Simulation summary

hexagonal FeS (P6_3/mmc, No. 194) by AM05 → volume per atom 11.7 Å^3/atom [lab value: FeS (P-62c): volume 15.08 Å³/atom (294 K, diffraction)]
orthorhombic ordered Si0.5Sn0.5O2 (Cmmm, No. 65) by PET-OMat-S (machine-learned potential) → volume per atom 10.2 Å^3/atom
triclinic LiS8 (P-1, No. 2), 3 GPa by HSE06+D3(BJ) → volume per atom 17.9 Å^3/atom
tetragonal LaBi2O4Br (P4/mmm, No. 123) by hybrid DFT (HSE06) → volume per atom 18.5 Å^3/atom
trigonal Ta2HfSi3C6 (P3m1, No. 156) by r2SCAN-L → volume per atom 12.6 Å^3/atom
rhombohedral YZrPSe (R3m, No. 160) by SCAN+rVV10 → volume per atom 21.3 Å^3/atom
cubic TaRhPtCu (F-43m, No. 216) by OFR2 → volume per atom 14.5 Å^3/atom
hexagonal YRhP (P-62m, No. 189) by DFT (r2SCAN) → volume per atom 17.1 Å^3/atom